Simulation summary

[r2SCAN+U] Al3CrO6 (Pc): net spin moment = 0.00 μB/atom
[DFT-r2SCAN] Ba2MgIn4Al3 (P-4m2): real part of the dielectric constant at a wavelength of 633 nm = 0.63, imaginary relative permittivity (2nk) at 633 nm = 28
[r2SCAN+rVV10 shifted to the HSE06 gap] C7H5CdN3S2 (P21/c): direct-transition absorption onset at α = 1 × 10⁴ cm⁻¹ = 4.50 eV, computed onset–gap separation (E_onset − E_gap) = 0.18 eV, direct-transition absorption onset at α = 10 × 10⁴ cm⁻¹ = 5.07 eV, α at 589 nm (direct transitions only) = 0.00 per μm, theoretical maximum power conversion efficiency of a 0.5 μm thick solar cell from direct absorption = 0.0 %
[DFT-r2SCAN] Ba2CuGa2 (C2/m): worst-axis ρ0λ = 33.8 ×10⁻¹⁶ Ω m²
[DFT-r2SCAN] CoInSn (Fddd): average Bader charge of Co = -0.37 e, average Bader charge of In = 0.27 e, average Bader charge of Sn = 0.10 e
[DFT-r2SCAN] Sc3AuGa3 (Imm2): volume dependence of the magnetic moment, ∂ln m/∂ln V = -3.55, bulk modulus −V(∂P/∂V) = 85.8 GPa
[r2SCAN with spin–orbit coupling] Sr3SbBr3 (Pm-3m): split-off energy Δso = 0.49 eV, hole-band spin splitting = 0.00 meV, linear spin-splitting coefficient for holes = 0.00 eV Å, spin-orbit split-off energy of the conduction band = 0.005 eV, conduction-band spin splitting = 0.00 meV
[DFT-r2SCAN] Ba2MgAu3Ga4 (P-4m2): density of states at the Fermi level with spin-orbit coupling = 0.56 per eV per atom
[r2SCAN with spin–orbit coupling] BaCr2O7 (C2/c): hole-band spin splitting = 0.00 meV, linear spin-splitting coefficient for holes = 0.00 eV Å, conduction-band spin splitting = 0.00 meV, SOC-induced spin-splitting parameter α (conduction band) = 0.00 eV Å
[r2SCAN+U] LiTi2O4 (P2/m): ε″ (interband, 3 eV) = 0.15, ε″ (interband, 5 eV) = 3.5
[DFT-r2SCAN] K3ScIn2O6 (C2/m): shortest Sc–O bond length = 2.16 angstrom, shortest In–O bond length = 2.22 angstrom, shortest K–O bond length = 2.69 angstrom
[DFT-r2SCAN] Mg2Pt3Al2 (R-3m): ΔEf = -1.00 eV/atom
[r2SCAN+rVV10] PtGeSe3 (C2/m): conduction-band effective mass = 0.38 m₀
[DFT-r2SCAN] CsTlF2 (C2/m): hole effective mass along the b axis = 0.88 m₀, hole eff. mass (10° from [10−1]) = 2.4 m₀, hole effective mass at 29 degrees from the direction perpendicular to the ab plane = 9.7 m₀
[DFT-HSE06] CuAlBr2Cl2 (C2): computed band-gap energy = 4.38 eV; vs experiment: CuAlBr2Cl2 (alloy, P-42c): optical gap 4.39 eV (diffuse reflectance onset)
[DFT-r2SCAN] Ba2Pd3Sn4Bi (P-4m2): Bi NQCC (absolute value) = 443 MHz, highest Bi NQR frequency = 73.8 MHz
[DFT-r2SCAN] TiNbSnC (P63mc): DOS at EF = 0.60 per eV per atom
[DFT-r2SCAN] Zr2Au3Ga (Pmm2): computed band-gap energy (incl. SOC) = 0.00 eV
[DFT-r2SCAN] CaRu2Ge2 (I4/mmm): ⟨ε2^inter⟩ (800–2500 nm) = 28
[DFT-r2SCAN] Na3H2I (Immm): electronic band gap at the r2SCAN level without SOC = 4.16 eV
[DFT-r2SCAN] Mn2AsP (Pmma): bandwidth of hyperbolic dispersion = 0.00 eV, ⟨ε2^inter⟩ (800–2500 nm) = 35
[r2SCAN+rVV10] C8H40N4O16P4 (P21/c): me* (DOS) = 1.1 m₀, electron effective density of states (Nc) at 300 K = 2.7e+19 cm⁻³, energy separation between the two lowest conduction bands = 0.57 eV, effective mass of a hole (m*h) = 13 m₀, hole DOS mass mdh = 18 m₀, effective density of states in the valence band at 300 K = 1.8e+21 cm⁻³
[DFT-HSE06] Ba2AsN2 (C2/m): computed band-gap energy = 1.21 eV
[r2SCAN+rVV10] Rb2Tl2Se2S (C2/m): hole effective mass at 6 degrees from the direction perpendicular to the bc plane = 0.31 m₀, hole effective mass along the b axis = 0.98 m₀, hole eff. mass (6° from c) = 4.6 m₀
[r2SCAN shifted to the HSE06 gap] K3IrO5 (P3121): zero-frequency electronic refractive index = 1.99, electronic part of the relative permittivity (εel) = 3.97, refractive index n (λ = 589 nm) = 2.21, static electronic birefringence = 0.042, optical anisotropy Δn (589 nm) = 0.113, direct-transition absorption onset at α = 1 × 10⁴ cm⁻¹ = 2.29 eV
[r2SCAN+rVV10] C10H18Cl2N2O4Zn (C2/c): carbon 2p occupation number per atom = 2.7, occupied C 2p band center relative to the valence band maximum = -4.38 eV, oxygen 2p occupation number per atom = 4.8, occupied O 2p band center relative to the valence band maximum = -2.85 eV, chlorine 3p occupation number per atom = 5.7, occupied Cl 3p band center relative to the valence band maximum = -0.91 eV
[DFT-HSE06] Rb2HgAuCl6 (C2/m): largest magnitude of the magnetisation integrated over one Au-centred atomic sphere = 0.44 μB, largest magnitude of the magnetisation integrated over one Cl-centred atomic sphere = 0.10 μB
[r2SCAN+rVV10] Cs3Dy2US6 (C2/m) (remark: 4f levels left out): computed band-gap energy (incl. SOC) = 0.00 eV
[DFT-r2SCAN] W2Co9Ni (P4/mmm): ΔEf = 0.13 eV/atom
[DFT-r2SCAN] Ba12IrPd6 (R-3): shortest Ba–Ir bond length = 3.01 angstrom, shortest Ba–Pd bond length = 3.10 angstrom
[DFT-r2SCAN] FeGeOTe (P4/nmm): maximum spin moment within an atomic sphere = 3.43 μB
[r2SCAN+rVV10] AgZn2Te3 (Cc): stiffness coefficient c11 = 72.4 GPa, stiffness coefficient c12 = 44.3 GPa, stiffness coefficient c13 = 38.3 GPa, stiffness coefficient c22 = 74.1 GPa, stiffness coefficient c23 = 36.4 GPa, stiffness coefficient c33 = 73.6 GPa